Simulation summary

At the DFT (LDA) level, Pd9Al2Cd (P-3m1) shows a density of states within about 0.4 eV of the Fermi energy of 0.788 states/eV per atom. At the MS-PBEl level, NbMoAl (Imma) shows a calculated band gap of 0.0 eV. According to MS-B86bl, Ca3Fe2CuO6 (C2/m) (remark: doubtful: it includes the strain energy of another functional's geometry) has a ΔE_mix vs. P4/mmm CaCuO2 and P4/mmm CaFeO2 of -44.81 meV atom⁻¹. At the DFT (LDA) level, Y2PtCu (Fm-3m) shows an average volume per atom of 20 Å³/atom. Experiment gives unstrained BeS (F-43m) a band gap of 5.5 eV. According to DSH, B3 BeS (+2% biaxial strain in the (110) plane) has a calculated band gap of 4.6 eV. At the hybrid DFT (HSE06) level, Rb2AuBr (R3m) shows a calculated band gap of 3.1 eV. According to DFT-PBEsol, ordered In2.5Ga0.5S4 (I-4) (at 2 GPa) has an average volume per atom of 22 Å³/atom. At the MS0 level, Hf3TaCN3 (Pmmm) shows an E_f of -1.4 eV per atom. As measured, CdSe (phase not stated) at ambient pressure has a band gap of 1.7 eV (bulk macrocrystals). According to HISS+SOC, CdSe (P2_1/m) (at 1.5 GPa) has a calculated band gap of 1.3 eV. According to DFT (LDA), RbNa2As (Fm-3m) has a calculated band gap of 0.3 eV. According to DFT (LDA), ordered Zr0.5Hf0.5NiGe2 (P4mm) has a density of states within about 0.2 eV of the Fermi energy of 0.599 states/eV per atom. Experiment gives unstrained Bi2S3 (Pnma) a volume of 25.35 Å³/atom (diffraction). According to rVV10, bismuthinite (Bi2S3) (Pnma) (-0.8% uniaxial strain along [001]) has an average volume per atom of 26 Å³/atom.